First-principles data

compound, symmetry, system, functional, remark, computed smallest direct gap [eV], expt.
scandium gallium aluminum oxide (Sc2GaAlO6), No. 8, -3% uniaxial strain along [010], PBEsol, -, 2.872, -
In2Ga2SSe3, -, "sheet, +1.2% biaxial strain in its plane", HSE06@PBE, -, 2.236, -
Cd2SSe, P3m1, +3% uniaxial strain along [0001], PBE, -, 0.551, -
InGaAs2, Cm, +0.8% uniaxial strain along [010], PBE0, -, 1.378, "unstrained Ga0.5In0.5As (alloy, F-43m): band gap 0.81 eV"
gallium(III) nitride, No. 194, at 6 GPa, HSE06@PBE, -, 2.822, "GaN (wurtzite, P63mc) at ambient pressure: band gap 3.4 eV (at Γ)"
ordered Ga0.25Al0.75N, No. 156, +1.5% biaxial strain in the (0001) plane, PBE0@PBE, -, 5.207, "Ga0.25Al0.75N (alloy, wurtzite, P63mc): band gap 5.25 eV (film, 300 K, deep-UV photoluminescence)"
ordered Mg0.25Zn0.75O, No. 38, -, GW (G0W0 from PBE), -, 2.639, "Mg0.25Zn0.75O (alloy, P63mc): band gap 3.83 eV (film, optical absorption)"
2H-SiC, P63mc, started as wurtzite, PBEsol, -, 3.859, "SiC (cubic, F-43m): smallest direct gap 6.0 eV (300 K)"
sphalerite zinc telluride, -, -0.5% biaxial strain in the (001) plane, HSE06@PBE, -, 1.920, unstrained ZnTe (F-43m): band gap 2.3 eV (300 K)
Sb4SSe3I4, No. 6, -, PBE0, -, 2.603, -
titania-II, -, +1.6% uniaxial strain along [001], r2SCAN, -, 2.923, "unstrained TiO2 (anatase, I41/amd): smallest direct gap 3.5 eV"
vacancy-ordered double perovskite cesium hexachlorohafnate, -, -, r2SCAN, -, 4.637, "optical gap 5.6 eV (powder, photoluminescence excitation maximum of the intrinsic 375 nm emission)"
sodium tantalum niobium oxide (Na2TaNbO6), No. 25, -, HSE06@PBE, -, 4.107, -
gallium aluminum nitride (GaAl2N3), No. 21, "+3% biaxial strain in the (100) plane, other dimensions held", PBE0@PBE, -, 4.623, "GaAl2N3 (alloy, P63mc): band gap 4.87 eV (film, optical transmittance and reflectance)"
MgZnAsF, No. 156, at 2 GPa, HSE06@PBE, -, 2.006, -
WMoS2Se2, P-6m2, -3% biaxial strain in the (0001) plane, GFN1-xTB (tight binding), doubtful: it relaxed to a cell whose proportions differ from the given one's by over 8%, 0.881, "WMoS2Se2 (alloy, P63/mmc): optical gap 1.74 eV (nanostructure, UV-Vis absorbance)"
WMo3S3Se5, No. 156, -, GFN1-xTB (tight binding), -, 0.885, -
CdSiCS, No. 156, -, GW (G0W0 from PBEsol), -, 1.731, -
ilmenite-type magnesium metagermanate, -, -, HSE06@PBE, -, 5.450, "MgGeO3 (Pbca): optical gap 5.68 eV (polycrystal, 295 K, diffuse reflectance)"
CsSb2Se4, No. 2, +3% biaxial strain in the (001) plane, LDA, -, 1.152, -
lithium hafnium tungsten oxide (Li2HfWO6), No. 146, -, PBE, -, 3.193, -
zinc blende tin carbide, -, -, GW (G0W0 from PBE), -, 1.302, -
HAlO2, -, "isolated sheet, -1.2% uniaxial strain in its plane, at right angles to a shortest lattice vector", r2SCAN+D4, -, 5.041, -
MgZnAl4Se8, F-43m, -, SCAN, -, 2.218, -
CdZn5Se6, P3m1, -, PBEsol, -, 0.845, "CdZn5Se6 (alloy, F-43m): band gap 2.43 eV (295 K, free-exciton photoluminescence)"
arsenic(III) sulfide, -, "isolated sheet, on the lattice of As2Se3", PBEsol, -, 0.736, -
Cd5HgS3Te3, P3m1, -, HSE06, -, 0.437, -
AlN, F-43m, -, HSE06, -, 5.545, "AlN (F-43m): smallest direct gap 5.93 eV (film, spectroscopic ellipsometry)"
YSeH, No. 187, +0.5% biaxial strain in the (0001) plane, revPBE, -, 1.960, -
sodium lanthanum tin oxide (NaLaSn2O6), No. 225, at 7.5 GPa, r2SCAN, -, 3.070, -
barium silver tin selenide (BaAg2SnSe4), No. 23, -3% uniaxial strain along [001], PBE, -, 0.459, -
ordered Hf0.5Ti0.5S2, No. 10, +1.5% shear strain between [010] and [001], rev-vdW-DF2, doubtful: the gap is so narrow that the bands may be crossed or inverted, 0.340, -